| Compound | Space group | Case | Functional | Calculated band gap [eV] | lab value |
|---|---|---|---|---|---|
| Li2AgCuO4 | #13 | no spin | r²SCAN | 0.78 | - |
| double perovskite Ca2MnReO6 | - | - | r²SCAN+U | 0.00 | - |
| I-Cu2WSe4 | - | - | optB86b-vdW | 1.21 | - |
| Li2MgZnP2 | #115 | - | r²SCANh | 2.18 | - |
| Rb3BP2 | #15 | - | HSE | 2.44 | - |
| Ba2Al6S11 | #1 | - | HSEsol | 3.14 | - |
| BiGa2OF7 | Imm2 | - | HSE | 5.99 | - |
| NaFeO2 | Pna21 | - | PBE0 | 5.38 | - |
| FeSb2O6 | #162 | - | r²SCAN+U | 1.12 | - |
| pyrochlore Y2Ti2O7 | - | - | r²SCANh | 4.21 | - |
| Na2PdS2 | #36 | - | r²SCANh | 1.88 | - |
| Sc2NiB6 | P4/mbm | - | GGA-PBE | 0.00 | - |
| Pb3GeO5 | #1 | - | an optimally tuned hybrid with spin-orbit coupling | 3.47 | - |
| A-type Lu2O3 | P-3m1 | - | HSE | 5.47 | Lu2O3 (cubic, Ia-3): band gap 5.8 eV |
| NbO2F | P3121 | - | DD-r²SCANH with spin-orbit coupling | 4.94 | NbO2F (alloy, Pm-3m): band gap 3.1 eV (diffuse reflectance) |
| NaPtTe2 | #166 | - | r²SCAN | 0.00 | - |